First-principles data

orthorhombic Hf3GeO8 (Pmmm) by SevenNet-0 (machine-learned potential) => formation energy from the elements -3.04 eV atom⁻¹
zincblende ZnO by rigid-ion Morse (force field) => average volume per atom 11.7 Å³/atom [experiment: ZnO (P63mc): volume = 11.80 Å³/atom (diffraction)]
rhombohedral Na3WO3F3 (R3) by PET-MAD-S 1.6 (machine-learned potential) => K0 52 GPa
Mg4SeTe3 (R3m), -1.6% biaxial strain in the (0001) plane by MACE-MPA-0 (machine-learned potential) => average volume per atom 31.7 Å³/atom
hexagonal ScAl2 (P63/mmc) by DFT (PBEsol) => density of states within about 0.4 eV of the Fermi energy 0.602 states/eV per atom
rhombohedral SrMgZn2 (R-3m), cell parameters taken from SrMgCu2 by HSE06 hybrid DFT => density of states within about 0.2 eV of the Fermi energy 0.444 states/eV per atom, Fermi-surface average of vF 6.292 10⁵ m/s
rhombohedral Sc2PbTiO6 (R3), +3.6% equibiaxial strain in (0001), other strain components zero by r²SCAN+rVV10 => strain energy Es 39.28 meV/atom, mean biaxial stress (tension positive) 13.13 GPa
NiAlGe (F-43m), at 16 GPa by r2SCAN meta-GGA => length of lattice vector a 5.417 Å, density 6.616 g cm⁻³, average distance from each atom to its closest neighbor 2.346 Å, shortest Al–neighbor distance in the first coordination shell 2.346 Å, longest Al–X distance (X = first-shell neighbor) 2.346 Å, volume change -9.025 %